r2SCAN run on AuTi in No. 221, using the WAu cell parameters finished: mean Fermi velocity = 3.650 10⁵ m/s, spin polarisation near the Fermi level = 21.12 %, largest spin moment on one atom = 0.807 μB; vs measured: unstrained AuTi (orthorhombic Pmma): ordered moment 0.15 μB (for Ti, neutron diffraction)
rVV10 run on C6H10Cl4N4Pt in P-1 finished: volume = 12.4 Å³/atom; vs measured: volume 12.77 Å³/atom (293 K, diffraction)
PBEsol run on MnCuIn2S4 in No. 38 finished: density of states within about 0.2 eV of the Fermi level = 0.351 states/eV per atom, spin polarisation near the Fermi level = -72.80 %, largest spin moment on one atom = 3.793 μB
HSE06 run on ZnAg2O4 in No. 227, using the Cu2ZnO4 cell parameters (remark: doubtful: a missing or small moment may come from starting with too little spin, or none) finished: calculated band gap = 0.00 eV
PBEsol run on CrScO4 in No. 63 (remark: doubtful: differences from other cells or methods may come from unequal k-meshes, smearings or other settings) finished: largest spin moment on one atom = 0.704 μB
MACE-MPA-0 (machine-learned potential) run on Pd2FeMn3 in No. 123 finished: formation energy = -0.08 eV/atom
r2SCAN run on Al3In2AsSb4 in No. 160 finished: volume = 30.3 Å³/atom
r2SCAN run on SrRa4Te5 in No. 166, using the Ba4SrTe5 cell parameters finished: hole mass (harmonic mean over directions) = 0.495 m_e
LDA run on GaAl3Hg2Te8 in No. 5 (remark: doubtful: it includes the strain energy of another functional's geometry) finished: formation energy = -0.31 eV/atom
GW (G0W0@r2SCAN) run on VTiO3 in No. 161 finished: calculated band gap = 0.68 eV
r2SCAN0 run on In2Ga3P4Sb in Cm, +2.4% uniaxial strain along [010] finished: calculated smallest direct gap = 2.308 eV
r2SCAN+D3(BJ) run on C12H12Br4CuN2 in No. 2 finished: formation energy = -0.20 eV/atom